Computed values

tetragonal BaO$_{2}$ [I4/mmm, No. 139]
functional: DFT-PBEsol
remark: doubtful
lattice constant c: 6.753 Å
measured: a = 3.802, c = 6.779 Å (diffraction)

PdNi [P-6m2], +0.75% biaxial strain in the (10-10) plane
functional: CHGNet 0.3.0 (machine-learned potential)
energy relative to the unstrained structure: 1.029 meV/atom
direction-averaged in-plane stress σ$_{ip}$ (positive for tension): 1.649 GPa

YAlN$_{2}$ [P3m1, No. 156], -2.4% biaxial strain in the (0001) plane
functional: DFT-PBEsol
CBM effective mass: 0.31 m_e

Mg2LiPd [Fm-3m], on the lattice of Mg2PtPd
functional: DFT-PBE
density of states within about 0.2 eV of the Fermi energy: 0.389 states/eV per atom
Fermi velocity averaged over the Fermi surface: 8.437 10⁵ m/s

LiGaTe$_{2}$ [R$\bar{3}$m, No. 166]
functional: DFT-PBEsol
remark: without LO-TO splitting
top zone-centre optical mode: 266 cm-1
measured: LiGaTe2 (I-42d): highest zone-centre phonon = 340 cm⁻¹ (Raman and infrared spectra)

In$_{2}$GaAsSb$_{2}$ [P3m1, No. 156], +2% uniaxial strain along [1-100]
functional: DFT-r2SCAN
volume per atom: 31.2 A^3/atom

VPbO$_{4}$ [Cmmm, No. 65], on the lattice of VSnO4
functional: LAK
largest local spin magnetic moment μ$_{spin}$: 0.980 μB

W$_{3}$TaS$_{4}$Se$_{4}$ [P3m1, No. 156], -0.8% biaxial strain in the (0001) plane
functional: PBE+D3(BJ)
volume per atom: 18.7 A^3/atom

GeHfO$_{4}$ [Cmmm, No. 65]
functional: DFT-PBEsol
aggregate shear-wave velocity V$_{S}$: 3.808 km s⁻¹
Debye temperature from elastic wave velocities: 569.6 K

tiemannite (HgSe), -1.2% biaxial strain in the (111) plane
functional: DFT-PBE
lattice parameter along the a axis: 6.231 Å
density: 7.677 g/cm^3
mean nearest-neighbour distance: 2.698 Å
shortest Hg–neighbor distance in the first coordination shell: 2.698 Å
maximum first-shell Hg–neighbour separation r$_{max}$: 2.701 Å
(111) out-of-plane strain: 0.995 %
measured: unstrained HgSe (sphalerite, F-43m): density = 8.25 g/cm³; unstrained HgSe (zincblende, F-43m): a = 6.08 Å

Cs2S [Fm-3m]
functional: DFT-HSE06
calculated VBM–CBM gap: 2.76 eV

zinc blende InP [F$\bar{4}$3m, No. 216]
functional: GFN1-xTB (tight binding)
calculated Vickers hardness (empirical relation): 3.923 GPa
longitudinal acoustic velocity (polycrystalline average): 4.753 km s⁻¹
aggregate shear-wave velocity V$_{S}$: 2.392 km s⁻¹
Debye temperature from elastic wave velocities: 267.3 K
measured: microindentation hardness = 430 kgf/mm² (zinc blende, 20 g load, PMT-3 microhardness tester), longitudinal speed of sound = 4.99 km/s, transverse speed of sound = 3.1 km/s, Debye temperature = 424 K (zincblende, 200 K, calorimetric)

TiSi [Cmmm, No. 65], -1% biaxial strain in the (001) plane
functional: DFT (LDA)
volume per atom: 13.6 A^3/atom

MgZn3Cl8 [Immm]
functional: AM05
calculated E$_{g}$^dir: 2.892 eV

Ag2TaNbO6 [R3]
functional: DFT-PBEsol
density: 8.123 g/cm^3
mean nearest-neighbour distance: 2.023 Å
lattice parameter along the a axis: 5.475 Å
lattice constant c: 13.83 Å
avg. NN distance at the Ag site (6 neighbors): 2.563 Å

Ba$_{3}$MgSn$_{4}$O$_{12}$ [Pmm2, No. 25]
functional: MACE-MPA-0 (machine-learned potential)
remark: without LO-TO splitting
top zone-centre optical mode: 702 cm-1

Pt$_{3}$S$_{2}$Se$_{4}$ [P$\bar{3}$m1, No. 164], +1.5% uniaxial strain along [11-20]
functional: PBE+D3(BJ)
average transverse strain: -0.585 %

SrRuO$_{3}$ [C2/m, No. 12]
functional: DFT-PBE
density of states within about 0.4 eV of the Fermi energy: 0.618 states/eV per atom

ordered Ge$_{0.125}$Si$_{0.875}$ [P$\bar{4}$m2, No. 115], -2% biaxial strain in the (001) plane
functional: DFT-PBE
volume per atom: 20.4 A^3/atom

TiS$_{2}$, freestanding sheet, on the lattice of TiSe2
functional: DFT-PBE
calculated VBM–CBM gap: 0.50 eV

CuGaPCl [R3m, No. 160]
functional: DFT-PBE
lattice parameter along the a axis: 3.875 Å
lattice constant c: 19.38 Å
density: 3.947 g/cm^3
mean nearest-neighbour distance: 2.304 Å
shortest P–neighbor distance in the first coordination shell: 2.201 Å
maximum first-shell P–neighbour separation r$_{max}$: 2.329 Å

PtS2, sheet
functional: DFT-r2SCAN
electron affinity χ: 4.62 eV

H2Mg2SiO5 [Imm2]
functional: DFT-r2SCAN
m$_{h}$* (harmonic average over directions): 6.689 m_e

MgZnTe2 [P4/mmm]
functional: DFT-PBE
Debye temperature from elastic wave velocities: 219.3 K

CaH$_{2}$GeO$_{4}$ [I$\bar{4}$2d, No. 122], at 9 GPa
functional: DFT-r2SCAN
lattice parameter along the a axis: 6.939 Å
lattice constant c: 6.293 Å
density: 3.917 g/cm^3
mean nearest-neighbour distance: 1.408 Å
volume change: -7.327 %

Sc$_{2}$PBr [P4/mmm, No. 123], at 4 GPa
functional: DFT-PBE
softest optical mode frequency at q = 0 (negative if unstable): 75.56 cm-1

β-tin Ge [I4$_{1}$/amd, No. 141]
functional: PET-MAD-S 1.6 (machine-learned potential)
Debye temperature from elastic wave velocities: 296.7 K
measured: Ge (Fd-3m): Debye temperature = 360 K (approximate value)

BaGd [Pm$\bar{3}$m, No. 221], +2% biaxial strain in the (001) plane
functional: DFT (LDA)
volume per atom: 38.6 A^3/atom

MoSi$_{4}$C$_{5}$ [P3m1, No. 156], +3% uniaxial strain along [0001]
functional: GFN1-xTB (tight binding)
volume per atom: 12.1 A^3/atom

TiSiO$_{4}$ [Cmmm, No. 65]
functional: MS2
CBM effective mass: 0.86 m_e

MgNi$_{2}$Si [P6$_{3}$/mmc, No. 194]
functional: SevenNet-l3i5 (machine-learned potential)
K$_{0}$: 112 GPa

BiSb [Fm$\bar{3}$m, No. 225]
functional: PBEsol+D3(BJ)
remark: doubtful
density of states within about 0.2 eV of the Fermi energy: 0.246 states/eV per atom
Fermi velocity averaged over the Fermi surface: 6.829 10⁵ m/s